LiAlO2 (space group P3m1) / GGA-PBE / formation energy per atom -2.5 eV/atom [measured: LiAlO2 (P41212): formation enthalpy = -1190 kJ/mol (298 K, Kubaschewski's thermochemical tables)]
IrCoSi4 (space group #123) / GGA-PBE / mean atomic volume 14 Å³/atom
Hf3Ta2 (space group #156), in the Ti3Ta2 lattice / GGA-PBEsol / mean nearest-neighbour distance 2.884 angstrom / ⟨d_NN⟩ (Hf site, 12-fold coordination) 2.903 angstrom
ZrSiO4 (space group Cmmm) / HSE06@PBE / calculated band gap E_g 3.4 eV [measured: ZrSiO4 (phase not stated): band gap = 6.5 eV (approximate)]
Cs2CuScI6 (space group #225) / WC / harmonic mean of the directional hole effective masses 0.641 m0
W4SeS7 (space group #160), (0001) in-plane biaxial strain of -1% / LDA / mean atomic volume 17 Å³/atom
Al5BSb6 (space group #156) / r²SCAN / mass density 4.372 g cm⁻³ / mean nearest-neighbour distance 2.579 angstrom / lattice constant a 4.256 angstrom / c-axis lattice parameter 21.22 angstrom / Sb-site bond distance averaged over the first neighbor shell 2.620 angstrom
Y6Ni2Ga (space group #71) / GGA-PBE / net magnetization 0.0 μB/atom
rubidium hexaiodopalladate(IV) (space group #225), +1.5% [111] uniaxial strain / LDA / calculated band gap E_g 0.0 eV
Ga3AlSb4 (space group #156) / PET-OMAD-S (machine-learned potential) / mean atomic volume 29 Å³/atom
tetradymite-type Sb2SeTe2, (0001) biaxial strain, ε_∥ = +2%, ε_⊥ = 0 / PBE+D3(BJ) / E_strain 7.489 meV/atom / average in-plane stress (tensile positive) 1.965 GPa
In2BSb3 (space group Imm2), -1.2% uniaxial strain along [001] / r²SCAN / lattice constant a 4.281 angstrom / b lattice parameter 12.98 angstrom / c-axis lattice parameter 6.167 angstrom / mass density 5.868 g cm⁻³ / mean nearest-neighbour distance 2.482 angstrom / minimum first-shell distance around B 2.285 angstrom
Ba2Ni5Ge4 (space group #12), (010) in-plane biaxial strain of -0.8% / PET-OMat-S (machine-learned potential) / E_strain 1.094 meV/atom / average in-plane stress (tensile positive) -1.157 GPa
Co4SiGe3 (space group #146) / r²SCAN / Hill-averaged shear modulus G_H 95.12 GPa / Young's modulus (Voigt–Reuss–Hill average) 244.5 GPa / C11 323.6 GPa / C12 130.1 GPa / C13 115.8 GPa / C33 335.5 GPa
rhombohedral potassium metaniobate (space group #160), (0001) in-plane biaxial strain of -0.8% / GGA-PBE / lowest optical-branch frequency at the BZ center (negative for an imaginary mode) 173.9 cm-1
BePS3, nanosheet / r2SCAN+D4 / VBM depth below vacuum 6.3 eV